First-principles data

YBi$_{3}$O$_{6}$ (R-3) by r²SCAN -> calculated VBM–CBM gap 2.8 eV
Nb$_{3}$Ga (P4$_{2}$/n) by r²SCAN -> calculated VBM–CBM gap 0.0 eV; vs observed: Nb3Ga (A15, Pm-3n): band gap 0 eV (a metal, no gap)
Al$_{4}$C$_{2}$SeS (I-4) by HSE06 -> calculated VBM–CBM gap 2.3 eV
Ca$_{3}$Ga$_{3}$Al (Imm2) by r²SCAN -> calculated VBM–CBM gap 0.0 eV
CdBeS2 (Pna21) by HSE06 -> calculated VBM–CBM gap 3.6 eV
pucherite (BiVO$_{4}$) by HSE06 -> calculated VBM–CBM gap 3.7 eV
NaCaVO$_{4}$ (Cmcm) by HSE06 -> calculated VBM–CBM gap 5.3 eV
Nd$_{4}$O$_{4}$Se$_{3}$ (Amm2) by HSE06 (remark: 4f levels left out) -> calculated VBM–CBM gap 2.2 eV; vs observed: band gap 1.87 eV (diffuse reflectance)